According to SOGGA, Hf3Zr2In3 (space group Immm) (remark: doubtful: it includes the strain energy of another functional's geometry) has an E_form of -0.25 eV/atom.
At the PBEsol level, Li2Se2BiPS2 (space group Pm) shows an E_form of -0.61 eV/atom.
At the LDA level, In4GaAsSb4 (space group Imm2) (remark: doubtful: it includes the strain energy of another functional's geometry) shows an E_form of -0.10 eV/atom.
At the PET-OMat-S (machine-learned potential) level, GaAl2Bi3 (space group P3m1) shows an E_form of 0.08 eV/atom.
At the r2SCAN+D3(BJ) level, HfTeSe4 (space group C2/m) shows an E_form of -0.77 eV/atom.
According to SevenNet-0 (machine-learned potential), Nb8Cu (space group I4/mmm) has an E_form of 0.06 eV/atom.
At the PET-MAD-S 1.6 (machine-learned potential) level, InNbCN (space group P-6m2) shows an E_form of -0.06 eV/atom.
At the SevenNet-l3i5 (machine-learned potential) level, BeMg3Se2Te2 (space group Pmm2) shows an E_form of -0.89 eV/atom.
At the r²SCAN level, Sc4Ag2LiAl (space group R-3m) shows an E_form of -0.23 eV/atom.
According to MS1, Sr2Au6In (space group Fm-3m) has an E_form of -0.55 eV/atom.
According to LDA, C6H4FNO (space group P2_1) (remark: doubtful: it includes the strain energy of another functional's geometry) has an E_form of -0.17 eV/atom.
At the LDA level, GeSc2Te4 (space group I-4m2) (remark: doubtful: it includes the strain energy of another functional's geometry) shows an E_form of -0.80 eV/atom.
At the PET-OMat-S (machine-learned potential) level, Ta4Re3 (space group I4/mmm) shows an E_form of -0.40 eV/atom.
According to HSE06, Ta2WMoCo8 (space group P3m1) (remark: doubtful) has an E_form of 0.00 eV/atom.
According to r²SCAN, Ni4Mo3WS16 (space group C2) has an E_form of -0.43 eV/atom.
According to LDA, Ga3PAs2 (space group Immm) has an E_form of -0.06 eV/atom.
At the r²SCAN level, Cu6Al (space group R-3) shows an E_form of -0.05 eV/atom.
At the r²SCAN level, Zr2Zn3Ga (space group Fmmm) shows an E_form of -0.47 eV/atom.
According to PBEsol, GeTiO3 (space group Amm2) has an E_form of -2.28 eV/atom.
According to SCAN, Hg2SnS2Te (space group I4/mmm) (remark: doubtful: it includes the strain energy of another functional's geometry) has an E_form of -0.05 eV/atom.
According to MS2, TaNiGa2 (space group P4/mmm) has an E_form of -0.30 eV/atom.
According to OFR2, Pt2In (space group P6_3/mmc) has an E_form of -0.38 eV/atom.
According to TM, γ''-NbNi3 (space group I4/mmm) (remark: doubtful: it includes the strain energy of another functional's geometry) has an E_form of -0.29 eV/atom. As measured, NbNi3 (Pmmn) has a formation enthalpy of -127.2 kJ/mol (powder, calorimetry).
According to SevenNet-l3i5 (machine-learned potential), TiNb2Ru4Al (space group R3m) (ordering with R3m symmetry, 25% of pairs unlike) has an E_form of -0.56 eV/atom.
According to r²SCAN, PuCo2 (space group Fd-3m) (remark: doubtful: the run may have ended in a false, metastable or unconverged electronic or spin state) has an E_form of 0.09 eV/atom.
At the r²SCAN level, In5AsSb4 (space group I-4) shows an E_form of -0.27 eV/atom.
At the LDA level, Sr3PtAl2InSn2 (space group Amm2) (remark: doubtful: it includes the strain energy of another functional's geometry) shows an E_form of -0.62 eV/atom.
According to HSE06, MgAlGaHfO6 (space group R3) has an E_form of -2.92 eV/atom.
According to HSE06, SrRu2Sn2 (space group I4/mmm) (remark: doubtful: it includes the strain energy of another functional's geometry) has an E_form of -0.30 eV/atom.
At the MS2 level, Cs4HgP2 (space group R-3m) (remark: doubtful: it includes the strain energy of another functional's geometry) shows an E_form of -0.41 eV/atom.
According to PBEsol, Sb2GeTe4 (space group I-4m2) has an E_form of -0.01 eV/atom. In the lab, Sb2GeTe4 (phase not stated) shows a formation enthalpy of -92 kJ/mol.
According to vdW-DF-cx, Hg4STe3 (space group P3m1) has an E_form of -0.15 eV/atom.